Within DFT-PBE, As4Ga5InP2 in Pm is found to have an atomic volume of 24 Å^3/atom.
AuCuO in Cmme was studied in MACE-MPA-0 (machine-learned potential) (remark: doubtful: it relaxed to a cell whose proportions differ from the given one's by over 8%), where its atomic volume equals 15 Å^3/atom.
Within DFT-PBE, HgPb4Rh in I422 (uniaxial strain ε = +0.75% along [100]) is found to have an atomic volume of 26 Å^3/atom.
In the lab, unstrained H2Ti (Fm-3m) shows a volume of 7.25 Å³/atom (diffraction). delta-H2Ti (-0.75% biaxial strain parallel to (110)) was studied in DFT-r2SCAN, where its atomic volume equals 7 Å^3/atom.
Within DFT-PBEsol, CrN3Nb2 in Immm (under 3 GPa pressure) is found to have an atomic volume of 10 Å^3/atom.
Within MACE-MPA-0 (machine-learned potential), O6Pb2SnTi in Pmm2 is found to have an atomic volume of 14 Å^3/atom.
Within PET-OMAD-S (machine-learned potential), SnPbSeTe in P4/mmm (-3% uniaxial strain along [001]) is found to have an atomic volume of 29 Å^3/atom.
When Pb3P2O8 (C2/c) is measured, the volume is 13.90 Å³/atom (298 K, diffraction). Within rev-vdW-DF2, β-Pb3P2O8 in R-3m is found to have an atomic volume of 14 Å^3/atom.
Within PET-OMat-S (machine-learned potential), La2NiS6Si in P4/mmm (under 5 GPa pressure) is found to have an atomic volume of 18 Å^3/atom.
As measured, BaVSe3 (P63/mmc) has a volume of 24.87 Å³/atom (diffraction). Within DFT-PBEsol, BaVSe3 in P63/mmc (no spin) is found to have an atomic volume of 24 Å^3/atom.
Si4TaTi3 in Pmmm was studied in PET-OMAD-S (machine-learned potential), where its atomic volume equals 15 Å^3/atom.
AlGa2P3 in P3m1 was studied in PET-OMAD-S (machine-learned potential), where its atomic volume equals 20 Å^3/atom.
HfO6PbSr2 in Fm-3m was studied in DFT (LDA), where its atomic volume equals 14 Å^3/atom.
Experimentally, Na2CO3 (C2/m) has a volume of 11.56 Å³/atom (295 K, diffraction). Na2CO3 in P63/mmc was studied in PET-OMAD-S (machine-learned potential), where its atomic volume equals 12 Å^3/atom.
Experimentally, Sn (I41/amd) has a volume of 27.06 Å³/atom (298 K, diffraction). Within DFT-PBE, Sn in Immm is found to have an atomic volume of 28 Å^3/atom.
CdPbTi2 in I4/mmm was studied in DFT-PBE, where its atomic volume equals 20 Å^3/atom.